r2SCAN+rVV10 run on MnGe2 in I4/mcm finished: V/N = 14.8 Å³ per atom
r2SCAN run on MgMnSi in P4/nmm (remark: doubtful) finished: V/N = 15.8 Å³ per atom
r2SCAN+D3(BJ) run on RbLiWO4 in I-4 finished: V/N = 18.2 Å³ per atom
PET-OMat-S (machine-learned potential) run on TiSnS4 in Imma finished: V/N = 22.3 Å³ per atom
PBEsol run on TaNb2CrN2 in P4/nmm finished: V/N = 11.9 Å³ per atom
PBEsol run on tetragonal zirconium silver silicide ZrAgSi2 in P4/nmm, No. 129 finished: V/N = 16.5 Å³ per atom
r2SCAN run on orthorhombic Sn3InAg2Cu2Ni4 in Imm2, No. 44 finished: V/N = 17.3 Å³ per atom
PBEsol run on tetragonal FeCaPC in P4/nmm, No. 129 finished: V/N = 14.0 Å³ per atom
PBEsol run on tetragonal nickel aluminum sulfide NiAlS2 in I-42d, No. 122 finished: V/N = 17.3 Å³ per atom
MACE-MPA-0 (machine-learned potential) run on orthorhombic barium nickel silicide BaNiSi in Cmce, No. 64 finished: V/N = 24.6 Å³ per atom
r2SCAN run on Ca2MoWO8 in P2/c finished: V/N = 13.1 Å³ per atom
MACE-MPA-0 (machine-learned potential) run on triclinic tantalum niobium vanadium nitride Ta3NbV2N3 in P1, No. 1 finished: V/N = 12.7 Å³ per atom
r2SCAN run on CdHg4S4Se in Imm2 finished: V/N = 26.7 Å³ per atom
HSE06 run on monoclinic Cd4ZnS2Te3 in Cm, No. 8 finished: V/N = 29.9 Å³ per atom
PET-MAD-S 1.6 (machine-learned potential) run on orthorhombic BiAgSF2 in Cmcm, No. 63 finished: V/N = 19.5 Å³ per atom
PET-OMat-S (machine-learned potential) run on orthorhombic Ba-Zn-Sn compound BaZnSn in Cmcm, No. 63 finished: V/N = 32.4 Å³ per atom [measured: BaZnSn (P63/mmc): volume = 31.37 Å³/atom (diffraction)]